DFT results

Formula  Symmetry  System  Functional  Result  expt.
WSe2  P-6m2  -  HSE06+D3  mean atomic volume 19.0 Å³ per atom  WSe2 (P63/mmc): volume = 20.15 Å³/atom (diffraction)
orthorhombic Sm12Ni27Sb20  Pmm2  -  r2SCAN+rVV10, from the Fermi surface  average plasma frequency 2.65 eV  -
orthorhombic InAl2Sb3  Imm2  -  r2SCAN+rVV10  incompressibility 54 GPa  -
MoSi2  Fddd  (001) surface  DFT-r2SCAN  work function Φ 4.15 eV  MoSi2 (I4/mmm): work function = 4.5 eV
orthorhombic BaMn2OTe2  Imm2  -  DFT-HSE06  theoretical lowest direct bandgap 2.61 eV  -
hexagonal InGeAsS  P6_3mc  -  r2SCAN+rVV10  net magnetization 0.00 μB per atom  -
tetragonal CaNiBN  P4/nmm  -  DFT-r2SCAN  mean atomic volume 11.7 Å³ per atom  -
tetragonal Sr2CaPbSe4  P4/mmm  -  r2SCAN+rVV10  density 5.28 g/cm³; formation energy ΔEcp relative to the most competing phases 17 meV per atom; energy of cohesion 4.43 eV per atom  -
rhombohedral ordered BeSe0.8S0.2  R3m  temperature: 300  Boltzmann equation in r2SCAN+rVV10  r²SCAN+rVV10 κl,avg at T = 300 K 59.8 W/(m·K); κ_lat along the lowest-conductivity axis (T = 300 K, BTE, r²SCAN) 30.17 W/(m·K); κL anisotropy (max/min) at 300 K from the r²SCAN phonon BTE 2.47; r2SCAN BTE mode-averaged phonon linewidth normalized by frequency at 300 K 0.24 %  -
cubic ordered RaZr0.5Ti0.5O3  Fm-3m  -  DFT-HSE06  mean atomic volume 14.0 Å³ per atom  -
tetragonal TiGaAl2  I4/mmm  -  DFT-r2SCAN  photon-energy span of the hyperbolic band 0.00 eV; C* (CIE L*C*h) 4; color coordinate L* 79; a* (redness/greenness) -4; b* color value (+ yellow, − blue) 1; smallest principal plasma frequency ħω_p 4.21 eV  -
tetragonal MgAl2S4  I-4  -  DFT-r2SCAN  density 2.21 g/cm³; formation energy ΔEcp relative to the most competing phases 7 meV per atom; energy of cohesion 4.35 eV per atom  -